DFT results

DFT (PBE) run on Hf3TaFe8 [P3m1] finished: net moment = 0.99 μB/atom
rVV10 run on CoAl2 [P-3m1] finished: net moment = 0.17 μB/atom
revPBE run on tetrairon nitride (Fe4N) [Pm-3m] finished: net moment = 1.73 μB/atom; vs experiment: saturation moment per atom = 1.77 μB (γ′, antiperovskite, 0 K)
PBE+U run on CrKRbO3 [Cmce] finished: net moment = 0.00 μB/atom
DFT (PBE) run on Mn3CrO6 [R3] finished: net moment = 0.30 μB/atom
vdW-DF run on NaKCoF4 [I4mm] finished: net moment = 0.43 μB/atom
DFT-LDA run on CoFeB2 [Pmn2_1] finished: net moment = 0.26 μB/atom
DFT (PBEsol) run on HgRuRb2F6 [Fm-3m] finished: net moment = 0.20 μB/atom
r2SCAN meta-GGA run on WVS4 [P2_1/c], at a pressure of 5 GPa finished: net moment = 0.53 μB/atom
HSE03 run on CuMgClBr3, sheet finished: net moment = 0.17 μB/atom
RPBE run on CsCl-type FeCo, -2% strain applied along the [110] axis finished: net moment = 2.32 μB/atom; vs experiment: unstrained Fe0.5Co0.5 (Pm-3m): saturation moment per atom = 2.42 μB (magnetization)
DFT-LDA run on FeBiSc2O6 [Cm] finished: net moment = 0.50 μB/atom
DFT (PBEsol) run on TaMn [Cmmm] finished: net moment = 0.21 μB/atom
DFT (PBEsol) run on ZnMnPCl, sheet (remark: not the ground state) finished: net moment = 1.24 μB/atom
PBE+U run on Ni2Eu2Lu2C5 [Pmm2] finished: net moment = 1.27 μB/atom
DFT (PBEsol) run on Mn2PtNi9 [P4/mmm] finished: net moment = 0.99 μB/atom
r2SCAN meta-GGA run on alpha-VSr2O4, -1.5% (110) biaxial strain finished: net moment = 0.14 μB/atom
DFT (PBEsol) run on MnCoPt2 [Pmmm], -3.6% uniaxial strain along [100] finished: net moment = 0.00 μB/atom
DFT (PBEsol) run on RuTiBa2O6 [P4/mmm], -1% (001) biaxial strain (remark: doubtful) finished: net moment = 0.04 μB/atom
DFT-LDA run on TiFeBiPbO6 [Imm2], -1.5% (100) biaxial strain finished: net moment = 0.50 μB/atom
DFT (PBE) run on NiScP [Pnma] finished: net moment = 0.00 μB/atom
revPBE run on nickel oxide (NiO) [Fm-3m] (remark: not the ground state) finished: net moment = 0.95 μB/atom
DFT-LDA run on TiOHCl [Pmm2], -0.8% biaxial strain in the (001) plane finished: net moment = 0.06 μB/atom
DFT (PBEsol) run on VCuSSe [Pmm2], +1% (001) biaxial strain finished: net moment = 0.50 μB/atom
DFT (PBEsol) run on CoFeC2O6 [R-3] finished: net moment = 0.70 μB/atom
DFT (PBE) run on Ni4Ir2FeGe [P4/mmm] finished: net moment = 0.70 μB/atom
LDA (VWN) run on L10 PtCo finished: net moment = 1.08 μB/atom; vs experiment: net moment = 1.2 μB/atom
DFT-LDA run on SnVS2Se2 [P3m1] finished: net moment = 0.17 μB/atom
DFT-LDA run on PtVSi [F-43m] finished: net moment = 0.32 μB/atom
DFT-LDA run on MoVS4 [P-6m2], +1% biaxial strain in the (0001) plane finished: net moment = 0.03 μB/atom
AM05 run on rutile vanadium dioxide, at a pressure of 6 GPa finished: net moment = 0.32 μB/atom
DFT (PBE) run on TaRuO4 [Cmmm] finished: net moment = 0.16 μB/atom